Computed values

AcZnAsO in P4/nmm, (100) surface, 8.3 Å film; HSEsol; calculated Eg^dir: 1.695 eV
GeSSe in P21/c, sheet, 1 layer; r²SCAN+rVV10; calculated Eg^dir: 2.643 eV
ordered Hf₀.₅Ti₀.₅S₀.₅Se₁.₅ in Pm, ultrathin sheet, N = 2 layers; HSE06+D3(BJ) (remark: doubtful); calculated Eg^dir: 0.713 eV
PbSnPo₂ in R-3m; HSE06; calculated Eg^dir: 0.246 eV
(010) ordered Mg₀.₂₅Zn₀.₇₅O surface in Cmcm, 7.8-Å-thick slab; HSE12s; calculated Eg^dir: 0.781 eV [experiment: Mg0.25Zn0.75O (alloy, wurtzite, P63mc): band gap 3.8 eV (film, 300 K, optical absorption)]
(11-20) ordered Cd₀.₅Hg₀.₅S surface in P3m1, 8.3-Å-thick slab; HSE12s; calculated Eg^dir: 2.303 eV
(001) MgH₂OCl₂ surface in Pnma, 16.9-Å-thick slab; HSE06; calculated Eg^dir: 3.326 eV
MgSnGe₂O₆ in R3, ultrathin sheet, N = 3 layers; HISS; calculated Eg^dir: 4.497 eV
(100) YAuO surface in P4/nmm, 3.8-Å-thick slab; HSE06; calculated Eg^dir: 2.807 eV
(010) Cu₂CdGeS₃Te surface in Cm, 11.9-Å-thick slab; HSE06; calculated Eg^dir: 1.987 eV
RbAgS3 in C2/c, (001) surface, 10.5 Å film; GGA-PBEsol; calculated Eg^dir: 1.378 eV
SrAu₂SiSe₄ in I222; HISS; calculated Eg^dir: 2.295 eV; hole conductivity effective mass (directional harmonic mean): 0.460 m_0
BaO in P63/mmc; HSE06; calculated Eg^dir: 3.510 eV [experiment: BaO (NaCl type, Fm-3m): smallest direct gap 3.98 eV (single crystal, 2 K, direct gap at X point)]
HfZr2S6 in R-3; optB88-vdW; calculated Eg^dir: 1.480 eV
(001) tetragonal BaMoO₄ surface, 12.6-Å-thick slab; HISS; calculated Eg^dir: 6.354 eV [experiment: bulk BaMoO4 (scheelite, I41/a): optical gap 4.3 eV (powder, solid-state synthesis at 900 C, crystallite size 154 nm, UV-Vis absorption)]
(001) Ba₂GeO₄ surface in I4/mmm, 19.4-Å-thick slab; HSE06; calculated Eg^dir: 3.405 eV